Computed values

Task: estimate the GGA-PBE result for Hf1 Si1 Ti1 (P-62m).
Answer: mass per unit volume 8.15 g/cm3, atomisation energy per atom 6.17 eV atom⁻¹ and total DOS at the Fermi energy 0.47 per eV per atom

Task: estimate the HSE06 result for As2 Rb2 Sn1 (Ibam).
Answer: theoretical band gap 1.48 eV

Task: estimate the DD-r2SCANH with spin-orbit coupling result for Bi1 F4 K1 (P2<sub>1</sub>/m).
Answer: theoretical band gap 7.47 eV

Q: What does r2SCAN+U give for ZrVF6 (P4/mmm)?
A: The atomic volume is 17.1 Å³/atom.
Measurements on ZrVF6 (Fm-3m) find a volume of 16.74 Å³/atom (diffraction).

Q: What does HSE06 give for Hg3 Na2 S4 (P-1)?
A: The theoretical band gap is 2.89 eV.

Task: estimate the r²SCAN result for Bi1 Li1 O2 (Ibam).
Answer: theoretical band gap 2.68 eV

Task: estimate the r²SCAN result for LiTaO3 (Pnma).
Answer: bulk modulus K 88 GPa
Experimentally, LiTaO3 (trigonal, R3c) has a bulk modulus of 126.36 GPa (298 K, adiabatic, Hill average of single-crystal elastic constants).

Task: estimate the r2SCAN+U result for Cl5 Cr1 Rb3 (C2/c).
Answer: mass per unit volume 2.95 g/cm3 and E<sub>compound</sub> − E<sub>competing</sub> phases 57 meV atom⁻¹